Computed values

Task: estimate the DFT-LDA result for chalcopyrite lithium gallium ditelluride.
Answer: E_f -0.59 eV per atom

Measurements on unstrained ZrZn2 (Fd-3m) find a volume of 16.86 Å³/atom (diffraction).
Task: estimate the DFT-LDA result for C15 ZrZn2 (ε_[001] = -1%, uniaxial).
Answer: atomic volume 15.5 A^3/atom

Q: What does DFT (r2SCAN) give for Cd2BeSeTe2 (I-4m2)?
A: The calculated direct band gap is 1.415 eV.

Q: What does PET-MAD-S 1.6 (machine-learned potential) give for Ba2CuO2Cl (R-3m) (+1.5% strain along the [0001] axis, no transverse cell relaxation)?
A: The wavenumber of the lowest-lying optical phonon at the Brillouin zone centre (negative if imaginary) is 54.13 cm^-1.

Task: estimate the DFT (PBEsol) result for strontium gold antimonide (SrAuSb) (P6_3/mmc).
Answer: G_VRH 30.99 GPa, Young's modulus (Voigt–Reuss–Hill average) 78.28 GPa, elastic modulus C11 138.3 GPa, elastic modulus C12 61.93 GPa, elastic modulus C13 23.57 GPa and elastic modulus C33 60.38 GPa

Q: What does DFT (PBEsol) give for cubic lanthanum dihydride (+1% (001) biaxial strain, out-of-plane dimension fixed)?
A: The average nearest-neighbor distance is 2.439 Å, the minimum first-shell distance around La is 2.439 Å and the longest La bond length in the first coordination shell is 2.439 Å.

Task: estimate the DFT-LDA result for beryllium (P6_3/mmc) (ε_[0001] = +2.4%, uniaxial).
Answer: out-of-plane (c-axis) ρλ product 29.26 10⁻¹⁶ Ω m²

Q: What does hybrid DFT (HSE06) give for antifluorite diberyllium carbide (at a pressure of 15 GPa)?
A: The calculated direct band gap is 5.303 eV.

Q: What does PET-OMat-S (machine-learned potential) give for c-boron nitride (under biaxial strain of -1% in the (111) plane)?
A: The energy relative to the unstrained structure is 3.819 meV atom⁻¹ and the mean in-plane stress (negative in compression) is -10.46 GPa.

Q: What does DFT (PBEsol) give for the Ni-W-Mo-Al compound NiWMoAl (F-43m)?
A: The atomic volume is 14.1 A^3/atom.

Q: What does DFT (r2SCAN) give for cubic YSn3?
A: The intrinsic resistivity at 300 K is 27.0 μΩ cm.

Task: estimate the DFT (PBEsol) result for tin silicide (SnSi2) (P3m1).
Answer: elastic modulus C44 38.03 GPa, Hill-averaged Poisson ratio 0.252, empirically estimated Vickers hardness 6.138 GPa, longitudinal wave speed cL in a polycrystal 5.572 km/s, S-wave velocity of the polycrystalline material 3.209 km/s and Debye temperature from elastic constants 365.2 K

As measured, Li (Im-3m) has a shear modulus of 4.2 GPa (β (bcc, A2)), a Young's modulus of 11.7 GPa (bcc), a C11 of 13.9 GPa, a C12 of 11.3 GPa (bcc, single crystal, 298 K, adiabatic) and a C44 of 8.78 GPa (bcc, single crystal, 298 K).
Task: estimate the DFT (PBE) result for metallic lithium (Im-3m).
Answer: electronic DOS in a window of about ±0.4 eV centered on the Fermi energy 0.485 states/eV per atom, G_VRH 4.33 GPa, Young's modulus (Voigt–Reuss–Hill average) 11.76 GPa, elastic modulus C11 14.94 GPa, elastic modulus C12 13.41 GPa and elastic modulus C44 11.02 GPa

Task: estimate the DFT (PBEsol) result for the Sc-Ag compound ScAg2 (I4/mmm).
Answer: atomic volume 18.0 A^3/atom

Task: estimate the DFT (r2SCAN) result for β′-CuZn (under biaxial strain of +2% in the (111) plane).
Answer: basal-plane ρλ 7.164 10⁻¹⁶ Ω m² and out-of-plane (c-axis) ρλ product 7.048 10⁻¹⁶ Ω m²

Q: What does DFT (PBEsol) give for calcium dihydride (Fm-3m)?
A: The G_VRH is 32.69 GPa, the Young's modulus (Voigt–Reuss–Hill average) is 79.40 GPa, the elastic modulus C11 is 95.11 GPa, the elastic modulus C12 is 21.92 GPa, the elastic modulus C44 is 30.32 GPa and the Hill-averaged Poisson ratio is 0.214.

Q: What does DFT (PBEsol) give for Ga2SbP (P-4m2)?
A: The atomic volume is 24.1 A^3/atom.

Task: estimate the DFT (PBE) result for full-Heusler LiPd2Ge (ε_[001] = -1%, uniaxial).
Answer: electronic DOS in a window of about ±0.2 eV centered on the Fermi energy 0.465 states/eV per atom, avg. Fermi velocity vF 6.918 10⁵ m/s, energy relative to the unstrained structure -0.025 meV atom⁻¹ and uniaxial stress (tension positive) -0.065 GPa

Measurements on unstrained HfB2 (P6/mmm) find a volume of 9.90 Å³/atom (diffraction).
Task: estimate the PET-OMAD-S (machine-learned potential) result for AlB2-type hafnium diboride (P6/mmm) (ε_[0001] = -1.6%, uniaxial).
Answer: atomic volume 9.7 A^3/atom

Task: estimate the DFT (r2SCAN) result for tungsten titanium carbide (WTiC2) (P-4m2).
Answer: electronic DOS in a window of about ±0.2 eV centered on the Fermi energy 0.401 states/eV per atom, avg. Fermi velocity vF 5.160 10⁵ m/s, unscreened plasma energy averaged over polarisation directions 4.878 eV, in-plane Drude plasma frequency 5.292 eV, ħω_p,c 3.920 eV and direction-averaged ρλ 11.64 10⁻¹⁶ Ω m²

Task: estimate the DFT-LDA result for tantalum monocarbide (P-62m).
Answer: electronic DOS in a window of about ±0.2 eV centered on the Fermi energy 0.663 states/eV per atom

Q: What does DFT (PBEsol) give for InAlN2 (R3m) (+3% biaxial strain in the (0001) plane)?
A: The lattice parameter a is 3.400 Å, the c lattice constant is 16.16 Å, the crystal density is 5.229 g/cm^3, the average nearest-neighbor distance is 1.973 Å, the minimum first-shell distance around N is 1.869 Å and the longest N bond length in the first coordination shell is 2.184 Å.

As measured, BaMoO4 (I41/a) has a = 5.572, c = 12.8 Å (tetragonal, ball-milled 5 h at 500 rpm, 24 nm crystallites, powder XRD) and a density of 4.87 g/cm³ (scheelite, X-ray density, X-ray diffraction).
Task: estimate the DFT (PBEsol) result for scheelite-type BaMoO4 (I41/a).
Answer: lattice parameter a 5.576 Å, c lattice constant 12.61 Å, crystal density 5.036 g/cm^3 and average nearest-neighbor distance 1.932 Å

Task: estimate the PET-OMAD-S (machine-learned potential) result for RuIr3 (Pm-3m).
Answer: atomic volume 13.9 A^3/atom

Q: What does HSE06@PBE give for Ga2AlSbAs2 (I-4m2)?
A: The calculated direct band gap is 0.982 eV.

Task: estimate the DFT (PBEsol) result for NbW2 (P-3m1) (remark: without LO-TO splitting).
Answer: highest phonon wavenumber at q = 0 (without LO–TO splitting) 240 cm^-1

Task: estimate the PET-OMAD-S (machine-learned potential) result for platinum indium phosphide (Pt5InP) (P4/mmm).
Answer: atomic volume 15.5 A^3/atom

Task: estimate the DFT (PBE) result for TiSiC2 (R3m).
Answer: atomic volume 11.9 A^3/atom

Q: What does AM05 give for calcium iridium silicide (CaIrSi3) (I4mm) (lattice fixed to that of LaIrSi3)?
A: The electronic DOS in a window of about ±0.2 eV centered on the Fermi energy is 0.368 states/eV per atom.

Task: estimate the DFT (PBEsol) result for MgGeAs2 (I-42d).
Answer: atomic volume 24.7 A^3/atom

Q: What does DFT (r2SCAN) give for Ti3HfCN3 (P4mm)?
A: The E_f is -1.72 eV per atom.

As measured, unstrained GeO2 (rutile, P42/mnm) has a band gap of 4.6 eV (single crystal, spectroscopic ellipsometry).
Task: estimate the DFT (PBE) result for rutile GeO2 (P42/mnm) (+3% biaxial strain in the (001) plane, other dimensions held).
Answer: calculated bandgap 0.77 eV